Calculated properties

DFT-PBE predicts that ordered Ga0.2Al0.8As(100) surface (No. 44) (6.0 Å thick layer) (remark: doubtful: it includes the strain energy of another functional's geometry) has a surface energy of 0.73 J/m2.
r2SCAN+rVV10 gives a boron dopant on a carbon site in Hf2CSn MAX phase (1-in-8 replacement) a density of states within about 0.4 eV of the Fermi level of 0.329 states/eV per atom.
r2SCAN+D3(BJ) gives Si6CN7 (No. 147) (pair in the far arrangement) a calculated widest gap near the Fermi level of 2.362 eV and a calculated gap between filled and empty levels of 0.901 eV.
CHGNet 0.3.0 (machine-learned potential) gives the (001) surface of beta-MnO2 (P42/mnm) (5.7 Å film) (remark: not the ground state) a surface energy of 1.26 J/m2.
optB88-vdW gives Ni3Ta(100) surface (No. 59) (6.4 Å thick layer) a work function of 4.90 eV.
DFT-PBEsol gives boron on a lattice site in a sheet of carbon (C) (1-in-32 replacement) a lattice constant a of 2.474 Å, a height between the outermost atoms of 0.000 Å, a mean distance from the doped site to its 3 nearest neighbours of 1.492 Å and a change in area per atom of 1.030 %.
rev-vdW-DF2 predicts that RuMn2Ge (No. 216) (remark: doubtful: the average over energy may be far from the value at the Fermi level itself, and can even change the other way) has a spin polarisation near the Fermi level of 73.08 %.
MEAM (force field) predicts that B2 AlPd(110) surface (6.5 Å thick layer) has a surface energy of 1.48 J/m2.
DFT-r2SCAN predicts that the (11-20) surface of MoRu (P-6m2) (6.9 Å film) has a work function of 4.13 eV.
DFT-r2SCAN predicts that RuRe2B2 (No. 127) has a density of states within about 0.4 eV of the Fermi level of 0.546 states/eV per atom.
DFT-PBEsol predicts that WNb(100) surface (No. 65) (4.8 Å thick layer) has a density of states within about 0.2 eV of the Fermi level of 1.402 states/eV per atom.
EAM (force field) gives χ-Co3W a volume of 12.1 Å³/atom. In experiments on it, the volume is 11.69 Å³/atom (diffraction).